First-principles data

Within DFT (PBE), SrPd2Be2 (Fddd) is found to have a mean atomic volume of 17.9 Å3/atom.
Within r2SCAN+rVV10, HgRe2O8 (P-3) is found to have a mean atomic volume of 17.3 Å3/atom.
GdCoF6 (R-3) was studied in r2SCAN meta-GGA, where its mean atomic volume equals 13.7 Å3/atom.
Within r2SCAN meta-GGA, MgSiF6 (P21/c) is found to have a mean atomic volume of 11.4 Å3/atom.
Na2MnF5 (P4/mcc) was studied in r2SCAN+U, where its mean atomic volume equals 15.5 Å3/atom.
Within r2SCAN meta-GGA, Li2ZnSn5 (I-42d) is found to have a mean atomic volume of 27.1 Å3/atom.
NaGeNbO5 (C2/c) was studied in r2SCAN meta-GGA, where its mean atomic volume equals 12.8 Å3/atom. As measured, NaGeNbO5 (P21/c) has a volume of 12.87 Å³/atom (diffraction).
Within r2SCAN+U, Ba3W2Mo2O12 (P-4m2) is found to have a mean atomic volume of 13.9 Å3/atom.
Within DFT (PBE), K3MoF6 (Fm-3m) is found to have a mean atomic volume of 19.1 Å3/atom.
Within r2SCAN meta-GGA, NaAs (P212121) is found to have a mean atomic volume of 24.1 Å3/atom.
NaNO3 (P-1) was studied in r2SCAN meta-GGA, where its mean atomic volume equals 12.7 Å3/atom. Experiment gives NaNO3 (R-3c) a volume of 12.69 Å³/atom (diffraction).
Within r2SCAN+rVV10, Na2RuIrO6 (R3) is found to have a mean atomic volume of 12.2 Å3/atom.